First-principles data

formula & symmetry & system & theory & remark & result & lab value \\
\hline
trigonal LaO$_{3}$Ti & P$\bar{3}$m1 & - & PBEsol+U & - & total magnetic moment per atom 0.20 μB/atom & LaO3Ti (phase not stated): saturation moment per atom 0.0014 μB (polycrystal, 4.2 K, weak ferromagnet, approximate value) \\
monoclinic Hf$_{2}$O$_{8}$SiZr & Cm & under 10 GPa & GLLB-SC & - & hole effective mass (harmonic mean over directions) 2.829 m_e & - \\
orthorhombic LaNbO$_{6}$Sr$_{2}$ & Amm2 & - & DFT-PBE & doubtful & hole effective mass (harmonic mean over directions) 0.925 m_e & - \\
FeCoB2 & P21/m & +3% uniaxial strain along [100] & DFT-PBE & - & calculated bandgap energy 0.00 eV & - \\
cubic Mg$_{4}$N$_{4}$Zr & P$\bar{4}$3m & - & GW (G₀W₀@PBEsol) & - & calculated direct band gap 3.713 eV & - \\
delta-AuSn & P63/mmc & +4.5% shear strain between [0001] and [11-20] & PET-OMat-S (machine-learned potential) & - & frequency of the lowest Γ-point optical mode (negative values denote imaginary frequencies) 43.26 1/cm & - \\
hexagonal AsGa & P6$_{3}$mc & constrained to the GaP lattice & DFT-PBEsol & - & mean nearest-neighbour distance 2.353 angstrom; average distance from the As site to its 4 nearest neighbors 2.354 angstrom & - \\
NbPt$_{2}$S$_{3}$Se$_{3}$ & - & atomically thin sheet & PBE+D3(BJ) & - & calculated bandgap energy 0.00 eV & - \\
tetragonal Br$_{2}$ClIIn$_{2}$Tl$_{2}$ & P4mm & uniaxial ε_[110] = -3.6%, ε$_{⊥}$ = 0 & HSE06@PBE & - & calculated bandgap energy 1.91 eV & - \\
CdZnTe2 & P-4m2 & +1.6% uniaxial strain along [001] & PET-MAD-S 1.6 (machine-learned potential) & - & strain-induced change in total energy 0.923 meV per atom; uniaxial stress (tension positive) 0.585 GPa & - \\
rhombohedral BaFe$_{2}$HfO$_{6}$ & R32 & - & DFT-PBEsol & - & atomic volume 11.1 Å3/atom & - \\
SnO & Pmn21 & - & DFT (LDA) & - & B$_{0}$ 25 GPa & SnO (P4/nmm): bulk modulus 35 GPa (powder, energy-dispersive X-ray diffraction under pressure) \\
Cs2PtI6 & Fm-3m & +1.2% biaxial strain in the (001) plane & HSE06@PBE & - & calculated bandgap energy 1.27 eV & unstrained Cs2PtI6 (Fm-3m): optical gap 1.3 eV (powder, UV-vis-NIR with integrating sphere) \\
zinc-blende NW & - & - & DFT-PBE & doubtful: it includes the strain energy of another functional's geometry & relative energy vs. the wurtzite polymorph 278.1 meV per atom & - \\
LaOBiS2 & - & sheet, +1% biaxial strain in its plane & DFT-PBEsol & - & IP 5.39 eV & - \\
trigonal CdNSbSn & P3m1 & - & DFT-PBE & - & frequency of the lowest Γ-point optical mode (negative values denote imaginary frequencies) 47.57 1/cm & - \\
trigonal CdMg$_{2}$O$_{4}$Zn & P3m1 & +3.6% (11$\bar{2}$0) biaxial strain & DFT-PBE & doubtful & average electronic part of the relative permittivity 4.578; zero-frequency electronic refractive index (directional average) 2.140 & - \\
V6FePt & Pm-3 & - & DFT-PBEsol & - & E$_{form}$ -0.34 eV/atom & - \\
rhombohedral MgO$_{6}$Ti$_{2}$Zn & R3 & constrained to the MgZnHf$_{2}$O$_{6}$ lattice & DFT-PBEsol & - & calculated direct band gap 3.322 eV & - \\
rhombohedral As$_{3}$In$_{4}$P & R3m & - & PET-OMAD-S (machine-learned potential) & - & elastic modulus C$_{44}$ 22.95 GPa & - \\
LiNO3 & #160 & - & PBE+D3(BJ) & - & E$_{form}$ -0.93 eV/atom & LiNO3 (R-3c): formation enthalpy -482.9 kJ/mol (298.15 K, National Bureau of Standards evaluation of thermochemical measurements) \\
GeSe & - & atomically thin sheet, +3% in-plane biaxial strain & DFT-PBEsol & - & electron affinity χ 3.64 eV & - \\
YLuO3 & P3m1 & - & DFT-PBEsol & without LO-TO splitting & highest phonon wavenumber at q = 0 (without LO–TO splitting) 524 1/cm & - \\
hexagonal Se$_{3}$SnSr & P6$_{3}$mc & - & DFT-r2SCAN & - & volumetric mass density 4.942 g cm⁻³; mean nearest-neighbour distance 2.769 angstrom; a-axis length 7.182 angstrom; cell length c 6.668 angstrom; average distance from the Se site to its 2 nearest neighbors 2.689 angstrom & - \\